DFT results

Zr$_3$N$_4$ (R$\bar{3}$m, No. 166); PBEsol on HSE06 bands+SOC (remark: doubtful: a label or description may not fit the structure that was computed); electron mobility at 300 K (mean over directions) 41.84 cm²/(V s)
Mg$_3$CdSe$_4$ (P$\bar{4}$m2, No. 115); PET-OMAD-S (machine-learned potential) (remark: without LO-TO splitting); top optical phonon 311 cm-1
HfAgInSn (Pmmm, No. 47); r2SCAN; volume 20.7 Å³/atom
cinnabar CdTe, (10$\bar{1}$0) in-plane biaxial strain of +1.2%; PET-MAD-S 1.6 (machine-learned potential); energy relative to the unstrained cell 1.964 meV/atom; mean in-plane stress, positive in tension 0.819 GPa
ScGa$_4$N$_5$ (I$\bar{4}$m2, No. 119), at the lattice parameters of ScAl$_4$N$_5$; MS2; calculated smallest direct gap 2.408 eV
LiPdAu6 (I4/mmm); LDA (VWN); density of states within about 0.2 eV of the Fermi level 0.340 states/eV per atom
CsK$_2$YNb$_2$O$_8$ (P$\bar{3}$m1, No. 164); r²SCAN+D3(BJ) (remark: doubtful: the cell and its end members may not have kept one structure); energy of mixing from K3YNb2O8 and Cs3YNb2O8 in the P-3m1 structure -13.30 meV/atom
In2Se (P-3m1); MACE-MPA-0 (machine-learned potential) (remark: without LO-TO splitting); top optical phonon 100 cm-1
TiNb$_3$Mo$_2$C$_3$ (P3m1, No. 156); r2SCAN; lattice constant a 3.090 Å; lattice constant c 14.51 Å; density 7.675 g/cm³; mean distance to the nearest neighbour 2.152 Å
Ni2In3 (P-3m1), +1.6% uniaxial strain along [11-20]; r²SCAN+rVV10; volume 17.5 Å³/atom; vs experiment: unstrained Ni2In3 (P-3m1): volume 17.65 Å³/atom (diffraction)
InYO$_2$ (P6$_3$/mmc, No. 194); HSE06; bulk modulus 112 GPa
Ca2SnTe3 (P-3m1); PBEsol (remark: doubtful); static permittivity 24.7
BaLa$_3$ (P4/mmm, No. 123); PBEsol; resistivity times mean free path, ρλ (mean over directions) 13.28 10⁻¹⁶ Ω m²; resistivity times mean free path, ρλ (in the basal plane) 12.38 10⁻¹⁶ Ω m²; resistivity times mean free path, ρλ (along c) 15.53 10⁻¹⁶ Ω m²; Poisson's ratio (Hill average) 0.213; longitudinal speed of sound in a polycrystal 2.558 km/s; transverse speed of sound in a polycrystal 1.544 km/s
CaYSeS (R3m), +2.4% shear strain between [0001] and [1-100]; HSE06 (remark: without LO-TO splitting); top optical phonon 288 cm-1
AlVGe (P4/nmm, No. 129); PBEsol; lowest optical phonon at the zone centre (negative if imaginary) 101.1 cm⁻¹
Ca$_2$NiAuN (P4/mmm, No. 123); PBEsol; energy of formation -0.74 eV/atom
half-Heusler ScAuSn (F-43m); r2SCAN; volume 22.6 Å³/atom; vs experiment: volume 22.04 Å³/atom (diffraction)
Ca2FeO3 (P-3m1); HSE06+BSE; binding energy of the lowest direct exciton 2.365 eV; energy of the lowest bright exciton 2.440 eV
RhNiAg4 (Pmmm), on the lattice of RhPdAg4; N12; net moment 0.09 μB/atom
Mg$_3$ZnO$_4$ (Pmmm, No. 47), uniaxial strain ε = -1% along [010]; r2SCAN; longest distance from Mg to its first shell of neighbours 2.117 Å; mean transverse strain 0.281 %
Hf$_2$ZrPt$_3$Zn$_3$ (Amm2, No. 38); r2SCAN; density of states within about 0.4 eV of the Fermi level 0.568 states/eV per atom; highest zone-centre vibration of the computed cell 208.6 cm⁻¹; energy of mixing from ZrPtZn and HfPtZn in the P-62m structure -0.088 meV/atom
AgHg2GaSe4 (I-42m); PET-OMat-S (machine-learned potential); elastic constant C44 22.34 GPa; Poisson's ratio (Hill average) 0.344; longitudinal speed of sound in a polycrystal 3.161 km/s; transverse speed of sound in a polycrystal 1.542 km/s; elastic Debye temperature 169.3 K
La$_4$AsTe$_3$ (Cmmm, No. 65); vdW-DF-C09; density of states within about 0.2 eV of the Fermi level 0.486 states/eV per atom
orthorhombic PtSi (Pnma, No. 62); r2SCAN; density of states within about 0.2 eV of the Fermi level 0.227 states/eV per atom
AlBP$_2$ (R3m, No. 160), at 6 gigapascals; r²SCAN-L; volume 15.2 Å³/atom
Ti$_2$AlC (R$\bar{3}$m, No. 166); PET-OMat-S (machine-learned potential); lowest optical phonon at the zone centre (negative if imaginary) 175.2 cm⁻¹
La$_5$Nb$_2$O$_{12}$ (C2/m, No. 12); MACE-MPA-0 (machine-learned potential); volume 15.7 Å³/atom
Ca$_3$CdO$_4$ (Pmmm, No. 47); WC (remark: doubtful: it includes the strain energy of another functional's geometry); energy of formation -2.57 eV/atom
Ti$_3$GaC (Cmcm, No. 63); PET-OMAD-S (machine-learned potential); volume 13.8 Å³/atom
Cs$_4$Zn$_4$AsP$_3$ (Imm2, No. 44); r2SCAN; energy of formation -0.54 eV/atom
NbPd$_4$ (I4/m, No. 87); LDA (remark: doubtful: it includes the strain energy of another functional's geometry); energy of formation -0.38 eV/atom
Mg$_4$Te$_3$S (Cm, No. 8); HSE06; highest zone-centre vibration of the computed cell 308.7 cm⁻¹; energy of mixing from MgTe and MgS in the P63mc structure 40.70 meV/atom